compound, symmetry, case, method, remark, result, experiment
Sr2CaTi2O7, I4mm, +1.5% uniaxial strain along [001], DFT-PBE, -, avg. transverse strain ε_T -0.374 %, -
PdNiGeSi, P21/m, "biaxial ε_∥ = +1.5%, (001) plane", DFT-PBE, -, cell volume per atom 14.6 Å^3/atom, -
NiSi (nickel monosilicide), P63/mmc, -, DFT-PBE, -, ΔH_f -0.40 eV atom⁻¹, NiSi (Pnma): formation enthalpy = -86.3 kJ/mol
K2SbNbO6, Fm-3m, -, DFT (r2SCAN), -, calculated bandgap energy 2.58 eV, -
naquite (iron monosilicide), -, uniaxial strain ε = -3% along [001], DFT-PBEsol, -, cell volume per atom 10.5 Å^3/atom, -
EuGe2-type barium disilicide, -, -, PET-MAD-S 1.6 (machine-learned potential), -, lowest zone-centre optic mode frequency (negative when imaginary) 136.1 cm-1, -
WMo3S3Te5, Pm, -, rev-vdW-DF2, -, lattice parameter a 5.829 Å; lattice constant b 3.393 Å; unit-cell edge length c 13.95 Å; ρ_calc 7.262 g/cm^3; mean nearest-neighbour distance 2.542 Å; conventional unit cell angle β 92.20 °, -
Fe7Ni, C2/m, "biaxial ε_∥ = -1%, (001) plane", DFT (LDA), -, net magnetization 1.78 μB/atom, -
Co (cobalt), I4/mmm, -, DFT (LDA), -, density of states N(E) averaged over approximately E_F ± 0.2 eV 1.514 states/eV per atom; avg. Fermi velocity v_F 3.040 10⁵ m/s; spin polarisation in the vicinity of the Fermi level -79.29 %; highest spin moment of any atom 1.736 Bohr magnetons, "Co (P63/mmc): ordered moment = 1.71 μB (powder, for Co)"
Ge2Sn, P3m1, "biaxial ε_∥ = -0.75%, (0001) plane", DFT-PBE, -, perpendicular strain ε_⊥ along the (0001) normal 0.420 %, -
ordered Sn1.5Ge0.5C, P63mc, "biaxial ε_∥ = -0.75%, (0001) plane", DFT (r2SCAN), -, lattice parameter a 3.756 Å; unit-cell edge length c 19.26 Å; ρ_calc 6.392 g/cm^3; mean nearest-neighbour distance 2.267 Å; shortest Sn–neighbor distance in the first coordination shell 2.199 Å; longest Sn bond length in the first coordination shell 2.268 Å, -
Sc2YInN4, Pmm2, -, PET-OMat-S+D3(BJ) (machine-learned potential), without LO-TO splitting, highest-frequency Γ mode without LO–TO splitting 594 cm-1, -
LiTlF4, R-3m, -, DFT-PBE, -, ΔH_f -2.12 eV atom⁻¹, -
Au2In3, C2/m, external pressure of 0.5 GPa, DFT-PBEsol, -, ρ_calc 10.81 g/cm^3; mean nearest-neighbour distance 2.792 Å; ⟨d⟩ from the Au site to its 12 NNs 3.277 Å, -
NaH2Sb3O9, P-1, -, DFT (r2SCAN), doubtful, calculated min. direct gap 2.448 eV, -
NiAg, R-3m, uniaxial strain ε = +1% along [0001], DFT-PBEsol, doubtful, density of states N(E) averaged over approximately E_F ± 0.2 eV 1.021 states/eV per atom, -
CsCl-type TiRu, -, -, SevenNet-l3i5 (machine-learned potential), -, incompressibility 241 GPa, -
goethite (HFeO2), -, uniaxial strain ε = +1.5% along [100], DFT-PBE, -, lattice parameter a 10.17 Å; lattice constant b 3.009 Å; unit-cell edge length c 4.641 Å; ρ_calc 4.154 g/cm^3; mean nearest-neighbour distance 1.437 Å; shortest Fe–neighbor distance in the first coordination shell 1.887 Å, "HFeO2 (Pnma): a = 9.956, b = 3.021, c = 4.608 Å (295 K, on the paper's own axes); unstrained HFeO2 (goethite, Pnma): density = 4.2 g/cm³ (average for mineral)"
K4SnS4, P-43m, -, PET-MAD-S 1.6 (machine-learned potential), -, polycrystalline longitudinal sound velocity 3.769 km s⁻¹; transverse elastic wave velocity in the polycrystal 2.140 km s⁻¹; Debye temperature (elastic) 227.0 K, -
rock salt indium(III) phosphide, Fm-3m, -, DFT-PBEsol, -, ΔH_f -0.03 eV atom⁻¹, "InP (F-43m): formation enthalpy = -75 kJ/mol (298 K, thermochemical tables)"
Mo3RuNi2Si3, P3m1, "biaxial ε_∥ = +1%, (0001) plane", DFT-PBE, -, strain energy 2.860 meV/atom; direction-averaged in-plane stress σ_ip (positive for tension) 3.200 GPa, -
α-sodium metaaluminate, -, -, DFT (r2SCAN), -, lowest zone-centre optic mode frequency (negative when imaginary) 208.4 cm-1; average high-frequency dielectric constant 2.785; polarization-averaged long-wavelength refractive index 1.669; signed birefringence (n_ε − n_ω) -0.057, NaAlO2 (Pna21): refractive index = 1.566 (at 589 nm)
BaSrNbTiO6, Pmmm, -, MACE-MPA-0 (machine-learned potential), -, ΔH_f -3.09 eV atom⁻¹, -
WSSe, -, 2D sheet, DFT (r2SCAN), -, ionization potential (IP) 5.57 eV, -
B3P2Sb, Imm2, -, revPBE+D3(BJ), -, transverse elastic wave velocity in the polycrystal 5.542 km s⁻¹; Debye temperature (elastic) 770.4 K, -
Ti4CrFe2Pt, R3m, -, DFT (r2SCAN), doubtful: it includes the strain energy of another functional's geometry, ΔH_f -0.35 eV atom⁻¹, -
α-quartz silicon dioxide, P3221, external pressure of 3 GPa, DFT (r2SCAN), -, CBM effective mass 0.48 m₀, "SiO2 (amorphous): electron mass = 0.5 m_e (film, tunnelling effective mass, thermally grown thin oxide, Fowler-Nordheim tunnelling)"
BAs (boron arsenide), P63/mmc, -, PET-OMAD-S (machine-learned potential), -, energy relative to zinc blende 963.1 meV/atom, -
PtSeTe, -, 2D sheet, DFT (r2SCAN), doubtful, ionization potential (IP) 5.90 eV, -
Na4H3F, Pm-3m, uniaxial strain ε = -1% along [110], rev-vdW-DF2, -, CBM effective mass 0.42 m₀, -
antifluorite disodium sulfide, -, "(001) plane strained biaxially by +1.6%, remaining dimensions unchanged", GW (G0W0@PBE), -, calculated bandgap energy 4.03 eV, -
PbSiGe2, P3m1, -1.6% biaxial strain in the (0001) plane, DFT (r2SCAN), -, density of states N(E) averaged over approximately E_F ± 0.4 eV 0.173 states/eV per atom, -